Simulation summary

crystal & space group & system & theory & remark & result & measured \\
\hline
monoclinic ordered Hf0.75Zr0.25Se1.25Te0.75 & Pm & under biaxial strain of -1.5% in the (001) plane & PET-MAD-S 1.6+D3(BJ) (machine-learned potential) & - & V/N 26.6 Å³ per atom & - \\
rhombohedral CaCu2ZrSn2 & R3m & - & SevenNet-l3i5 (machine-learned potential) & - & elastic stiffness c44 34.42 GPa; Poisson's ratio (Hill) 0.307; longitudinal sound speed in the polycrystalline material 4.091 km/s; polycrystalline shear wave velocity 2.159 km/s; Debye temperature ΘD from the average sound velocity 257.9 K & - \\
Cd3ZnSe4 & Pm & at 4 GPa & DFT-PBEsol & - & lattice parameter a 6.787 Å; cell length b 4.113 Å; lattice constant c 7.176 Å; volumetric mass density 5.956 g/cm^3; average nearest-neighbor distance 2.489 Å; d_min(Zn–first shell) 2.398 Å & - \\
monoclinic Sc5GaN6 & C2/m & under +1.5% shear between [001] and [010] & DFT-PBE & doubtful: the gap is so narrow that the bands may be inverted & reciprocal of the direction-averaged inverse hole effective mass 0.358 m0 & - \\
TaSe2 & - & ultrathin sheet, under an in-plane biaxial strain of +1% & DFT-PBEsol & - & density of states within about 0.2 eV of the Fermi energy 0.795 states/eV per atom; ΔE vs. the undeformed cell 2.481 meV atom⁻¹; average in-plane stress (tensile positive) 1.343 N/m & - \\
VCrB7C & Pm & - & DFT-PBE & doubtful: it includes the strain energy of another functional's geometry & enthalpy of formation -0.23 eV atom⁻¹ & - \\
rhombohedral Cd3Hg4S4Se3 & R3m & - & DFT-PBE & - & calculated electronic band gap 0.00 eV & - \\
β-LiAsSe2 & - & - & DFT (r2SCAN) & doubtful: it includes the strain energy of another functional's geometry & enthalpy of formation -0.64 eV atom⁻¹ & - \\
trigonal Hf4VTa5Si6 & P3 & - & DFT (LDA) & - & density of states within about 0.4 eV of the Fermi energy 0.688 states/eV per atom & - \\
trigonal YScGaN3 & P3m1 & -1% strain applied along the [11-20] axis & DFT-PBEsol & - & lattice parameter a 3.239 Å; lattice constant c 7.701 Å; volumetric mass density 5.877 g/cm^3; average nearest-neighbor distance 2.222 Å; d_min(Ga–first shell) 2.165 Å; longest center-to-vertex distance in the Ga coordination polyhedron 2.278 Å & - \\
orthorhombic ScB7P8 & Imm2 & - & MACE-MPA-0 (machine-learned potential) & doubtful: it includes the strain energy of another functional's geometry & enthalpy of formation 0.20 eV atom⁻¹ & - \\
rhombohedral GeSi13 & R3m & under biaxial strain of +2.4% in the (0001) plane & Tersoff (force field) & - & V/N 20.9 Å³ per atom & - \\
rhombohedral LuCo3Pt2Sb & R-3m & - & DFT-PBE & - & V/N 15.6 Å³ per atom & - \\
monoclinic In6P2As3Sb & Cm & - & DFT-PBEsol & - & average of the 4 shortest interatomic distances from the In site 2.638 Å & - \\
BaCaTi2O6 & P4/mmm & +1% uniaxial strain along [110], other dimensions held & DFT (r2SCAN) & - & electron band mass 0.63 m0 & - \\
monoclinic ordered Sn0.5Ge0.5Se0.5Te0.5 & Pm & under +5.4% shear between [100] and [010] & rev-vdW-DF2 & - & calculated electronic band gap 0.33 eV & - \\
orthorhombic Ta2TiMoS8 & Pmm2 & under biaxial strain of +1% in the (010) plane & DFT (LDA) & - & calculated electronic band gap 0.00 eV & - \\
ideal β-cristobalite GeO2 & - & under biaxial strain of -2% in the (110) plane & DFT-PBEsol & - & calculated minimum direct energy gap 2.557 eV & unstrained GeO2 (rutile, P42/mnm): band gap = 4.6 eV (single crystal, spectroscopic ellipsometry) \\
orthorhombic FeTeSe & Pmn21 & - & DFT-PBEsol & - & longest center-to-vertex distance in the Fe coordination polyhedron 2.479 Å & - \\
trigonal HfWSi & P3m1 & - & vdW-DF2 & - & K0 138 GPa & - \\
monoclinic CuSbCl4 & C2/m & - & DFT-PBE & doubtful & reciprocal of the direction-averaged inverse hole effective mass 2.363 m0 & - \\
tetragonal ordered AlP0.5As0.5 & P-4m2 & - & PBE0 & - & calculated minimum direct energy gap 2.940 eV & - \\
trigonal AuCu5Sn6 & P-3m1 & under biaxial strain of +3% in the (10-10) plane & DFT-PBEsol & - & density of states within about 0.4 eV of the Fermi energy 0.345 states/eV per atom; ΔE vs. the undeformed cell 12.69 meV atom⁻¹; mean in-plane normal stress in the tension-positive convention 3.725 GPa & - \\
SnS & - & ultrathin sheet, uniaxial strain εxx = +3.2%, x ∥ shortest lattice vector & PET-OMat-S (machine-learned potential) & - & ΔE vs. the undeformed cell 3.183 meV atom⁻¹; in-plane uniaxial stress (+ tensile, − compressive) 0.758 N/m & - \\
ordered AlTe0.25Se0.5S0.25 & - & ultrathin sheet, uniaxial strain of +1% in the sheet plane, transverse to the shortest primitive vector & DFT-PBEsol & - & reciprocal of the direction-averaged inverse hole effective mass 0.232 m0; ΔE vs. the undeformed cell 0.578 meV atom⁻¹; in-plane uniaxial stress (+ tensile, − compressive) 0.649 N/m & - \\
rhombohedral PbSn & R-3m & - & PW91 & - & calculated electronic band gap 0.00 eV & - \\
rhombohedral ordered Sn0.3Si0.7 & R3m & under biaxial strain of -0.75% in the (0001) plane & GFN1-xTB (tight binding) & - & ΔE vs. the undeformed cell 1.193 meV atom⁻¹; mean in-plane normal stress in the tension-positive convention -0.909 GPa & - \\
tetragonal TiSiO4 & P-421m & - & GW (G₀W₀@PBE) & - & calculated minimum direct energy gap 3.372 eV & - \\
cubic Ba2SrSeO6 & Fm-3m & - & HSE06@PBE & - & calculated minimum direct energy gap 4.545 eV & - \\
NiAs-type MoN & P63/mmc & - & vdW-DF-cx & - & density of states within about 0.2 eV of the Fermi energy 0.470 states/eV per atom; mean Fermi velocity ⟨vF⟩ 6.927 10⁵ m/s & - \\
NiSb2 & Pnnm & - & RPBE & - & density of states within about 0.2 eV of the Fermi energy 0.429 states/eV per atom & - \\
orthorhombic Mn3CoNi4 & Cmmm & under biaxial strain of +0.8% in the (001) plane & DFT-PBE & doubtful & density of states within about 0.2 eV of the Fermi energy 0.860 states/eV per atom; spin polarization around the Fermi energy -35.63 %; ΔE vs. the undeformed cell 1.285 meV atom⁻¹ & - \\